Computed values

Within GFN1-xTB (tight binding), ordered Al0.5Ga0.5As0.5P0.5 (No. 25) (-2.4% biaxial strain parallel to (010)) is found to have a volume per atom of 22 A^3/atom.
Measurements on Rb0.5Na3.5CoO3 (C2/m) find a volume of 15.90 Å³/atom (diffraction). Within PBE+U, ordered Rb0.5Na3.5CoO3 (No. 12) is found to have a volume per atom of 16 A^3/atom.
PtCoNi2Ge2Si2 (Pm) was studied in DFT (PBEsol), where its volume per atom equals 13 A^3/atom.
Within DFT (PBE), La2TlAlO6 (No. 123) is found to have a volume per atom of 14 A^3/atom.
Within SevenNet-l3i5 (machine-learned potential), Ru2FeSi (No. 225) is found to have a volume per atom of 13 A^3/atom.
Within DFT-LDA, PbMgSe2 (No. 8) is found to have a volume per atom of 25 A^3/atom.
BiPb2NbO6 (No. 25) was studied in DFT (PBE), where its volume per atom equals 18 A^3/atom.
Cu2NF (No. 115) (+2.4% [110] uniaxial strain) was studied in SevenNet-0 (machine-learned potential), where its volume per atom equals 12 A^3/atom.
Within PET-OMat-S (machine-learned potential), Zr2Ti2Pt3Si5 (No. 5) is found to have a volume per atom of 16 A^3/atom.
Si4C3Ge (P3m1) (at 4.5 GPa) was studied in GFN1-xTB (tight binding), where its volume per atom equals 14 A^3/atom.
Measurements on NaBr (Fm-3m) find a volume of 26.64 Å³/atom (diffraction). rocksalt sodium bromide was studied in LAK, where its volume per atom equals 25 A^3/atom.
Within PET-OMAD-S (machine-learned potential), LiCaSn (No. 194) is found to have a volume per atom of 25 A^3/atom.
In the lab, Sc (Fm-3m) shows a volume of 23.41 Å³/atom (diffraction). fcc scandium was studied in PBE+SOC, where its volume per atom equals 25 A^3/atom.
In experiments on unstrained CsCl (Pm-3m), the volume is 34.84 Å³/atom (diffraction). B2 caesium chloride (+1.5% biaxial strain parallel to (110)) was studied in DFT-LDA, where its volume per atom equals 32 A^3/atom.
Within DFT (PBE), ordered Sn0.5Ge0.5Te (No. 123) is found to have a volume per atom of 31 A^3/atom.
Within SevenNet-0 (machine-learned potential), zirconium(IV) selenide (No. 137) is found to have a volume per atom of 24 A^3/atom.